| crystal | space group | case | method | remark | result | expt. |
|---|---|---|---|---|---|---|
| Ba2CaP2 | P21/c | at 600 K | r²SCAN+rVV10 | - | frequency ω at which the normalized cumulative κL reaches 50% 30 cm⁻¹; frequency ω at which the normalized cumulative κL reaches 90% 174 cm⁻¹ | - |
| Sr4CaTe5 | I4/mmm | mobile holes (h⁺) | HSE06 + spin-orbit coupling | - | maximum S²σ/τ at 300 K 5.0 ×10¹⁰ W/(m K² s); maximum S²σ/τ at 600 K 12 ×10¹⁰ W/(m K² s); maximum S²σ/τ at 900 K 20 ×10¹⁰ W/(m K² s) | - |
| rock-salt MnTe | Fm-3m | - | r²SCAN+rVV10 | without LO-TO splitting | ω_max(Γ) 135 cm⁻¹ | MnTe (F-43m): highest zone-centre phonon 190 cm⁻¹ (film, 17 K, Raman scattering) |
| MgHfPd2Bi2 | I-42d | mobile holes (h⁺) | r²SCAN + spin-orbit coupling | The undoped crystal's own electrons and holes change the coefficient by 10 μV/K or more up to 10¹⁹ per cm³ at 300 K, up to 10²⁰ at 600 K and up to 10²⁰ at 900 K, and the second set's often at heavier doping and lower temperature too. Those values hang on the overlap, and on giving electrons and holes the same relaxation time. HSE06 gives these bands no gap | maximum power factor divided by relaxation time at 600 K with a Seebeck coefficient magnitude of at least 100 μV/K 13 ×10¹⁰ W/(m K² s); maximum power factor divided by relaxation time at 900 K with a Seebeck coefficient magnitude of at least 100 μV/K 32 ×10¹⁰ W/(m K² s) | - |
| MgB12C2 | C2/c | at 600 K | DFT-r2SCAN | - | κph ∥ a 21 W m⁻¹ K⁻¹; κph ∥ b 16 W m⁻¹ K⁻¹; phonon thermal conductivity parallel to c 20 W m⁻¹ K⁻¹ | - |
| Ba2Ca2BiAsO | I4mm | at 300 K | r²SCAN+rVV10 | - | median mean free path Λ of thermal energy carriers 37 nm; median heat-carrier speed 2.1 km s⁻¹; median τ of heat-carrying phonons 18 ps | - |
| AlCrMoO6 | P4_2nm | - | r²SCAN+U | - | Al RMS displacement per axis at 0 K 0.044 Å; Cr RMS displacement per axis at 0 K 0.036 Å; Mo RMS displacement per axis at 0 K 0.030 Å; O RMS displacement per axis at 0 K 0.051 Å | - |
| wurtzite LiI | - | - | r²SCAN+rVV10 | - | constant-volume specific heat (Cv, 298 K) 0.344 J/g·K | - |